formula  symmetry  system  theory  remark  result  experimental value
orthorhombic Ti2WGe6(001) slab  C222, No. 21  6.7 Å thick film  PBEsol  -  WF 4.08 eV  -
tetragonal Hf3Ge2  P4/mbm, No. 127  neutral B at an interstitial site, 30-site supercell, μ_Hf at the Hf-rich limit  PBE  -  ΔEf -0.07 eV  -
monoclinic Y4HfZrSi2O14  Cm, No. 8  -  PBE  doubtful: it includes the strain energy of another functional's geometry  heat of formation -3.35 eV per atom  -
rhombohedral Mg5S4Te  R-3m, No. 166  -  MACE-MPA-0 (machine-learned potential)  without LO-TO splitting  highest-frequency Γ mode without LO–TO splitting 345 cm⁻¹  -
tetragonal AuAgSb  P4/nmm, No. 129  substitutional Ni on the Ag site, 1/8 substitution  LDA  -  N(E) within ~0.4 eV of EF 0.345 states/eV per atom  -
monoclinic GaB6As  C2, No. 5  neutral O at an interstitial site, calculated in a cell of 32 atoms  r2SCAN  -  largest host-atom relaxation distance 0.411 Å  -
orthorhombic Li4MoCrO8  Amm2, No. 38  substitutional Zn on the Li site (site 1 of 3), 1/8 substitution  PBEsol  -  total spin moment per cell 1 Bohr magnetons; largest on-site spin moment 0.671 Bohr magnetons  -
chalcopyrite CuAlSe2(110) slab  -  4.0 Å thick film  r2SCAN+D3(BJ)-ATM  -  specific surface energy 0.50 J/m2  -
cubic Al4Sb3As  P-43m, No. 215  neutral Sb-on-Al antisite, 32-atom simulation cell, with respect to the elemental phases  PBE  -  ΔEf 1.68 eV  -
trigonal BaMg2Bi2  P-3m1, No. 164  -  HSE06@PBE  -  calculated max. energy gap near EF 1.092 eV; calculated energy of the lowest unoccupied state relative to the highest occupied state 1.092 eV  -
cubic AuGe2(311) slab  Fm-3m, No. 225  9.3 Å thick film  MS2  doubtful: it includes the strain energy of another functional's geometry  specific surface energy 0.76 J/m2  -
NiCu3  R-3m  (11-20) surface, 7.5 Å film  PBEsol  -  WF 4.46 eV  -
orthorhombic Al4PAs3  Pmm2, No. 25  neutral Al-on-P antisite, biaxially strained by -2.4% in the (001) plane, supercell of 32 atoms, pure-element chemical potentials  LDA  doubtful: it includes the strain energy of another functional's geometry  ΔEf 4.12 eV  -
HfTiSi2  P21/m  (010) surface, 3.7 Å film  PBEsol  -  WF 4.21 eV  -
HfTiC2  P4/mmm  -  PBEsol  -  unit-cell edge length a 3.164 Å; c 4.459 Å  -
orthorhombic Cr2TaNbO8  C222, No. 21  -  PBEsol  -  magnetization M 0.50 Bohr magnetons per atom  -
orthorhombic H3OF  Pnma, No. 62  -  PBEsol+D3(BJ)  doubtful: it includes the strain energy of another functional's geometry  heat of formation -1.44 eV per atom  -
rhombohedral Na2HCl(11-20) slab  R-3m, No. 166  3.7 Å thick film  PBEsol  -  specific surface energy 0.28 J/m2  -
rhombohedral AgBiAsCl  R3m, No. 160  atomically thin sheet, 1L  PET-MAD-S 1.6+D3(BJ) (machine-learned potential)  -  cleavage energy Ecl 0.69 J/m2  -
trigonal Cd2PCl(11-20) slab  P3m1, No. 156  8.6 Å thick film  PET-MAD-S 1.6+D3(BJ) (machine-learned potential)  -  specific surface energy 0.35 J/m2  -
cubic CoCuAl  F-43m, No. 216  -  PBE  -  average volume per atom 14.3 Å^3/atom  -
monoclinic In3AsP2  Cc, No. 9  -  r2SCAN  -  average volume per atom 26.6 Å^3/atom  -
Ta2V2C3N  Fmm2  -  PBEsol  -  average volume per atom 10.1 Å^3/atom  -
monoclinic SnPb2CGe2  C2, No. 5  -  PET-OMAD-S (machine-learned potential)  -  mixing enthalpy with respect to I-4m2 Sn3CGe2 and I-4m2 Pb3CGe2 -6.378 meV per atom  -
monoclinic BaGa4Se7  Pc, No. 7  neutral vacant Se site (site 4 of 7), 24-atom simulation cell, with respect to the elemental phases  PBEsol  doubtful  ΔEf 2.61 eV  -
hexagonal WCrTe4  P-6m2, No. 187  neutral W-on-Te antisite (next to 3 Cr), 24-atom simulation cell, with respect to the elemental phases  rev-vdW-DF2  -  ΔEf 3.32 eV  -
HfSn2SiO8  C2  -  PBE  -  average electron effective mass 0.75 m0  -
orthorhombic NbWSSe3  Pmm2, No. 25  substitutional Sb on the Nb site (next to 4 S and 2 Se), 1/4 substitution  optB88-vdW  doubtful: the cells may differ in a second way, such as a distortion that only some of them made, so their differences needn't come from the stated change  N(E) within ~0.4 eV of EF 0.392 states/eV per atom  -
tetragonal BVS4  I-4, No. 82  -  PBEsol  -  heat of formation -0.43 eV per atom  -
beta-GaS  P63/mmc  sheet, 1 layer  r2SCAN+D3(BJ)  -  calculated energy gap 2.84 eV  GaS (2H hexagonal, P63/mmc): band gap = 2.7 eV (few layers, 5 layers, spectroscopic imaging ellipsometry)
GeSi2O6  C2  N substituting for O (site 3 of 3), 16.7% N  HSE06@PBE  doubtful  calculated max. energy gap near EF 2.655 eV  -
HfTi2  P-6m2  (11-20) surface, 9.3 Å film  PBEsol  -  mean NN distance 2.738 Å; extent of the slab's atomic coordinates along the surface normal 7.237 Å; shortest interatomic distance d_min 2.668 Å  -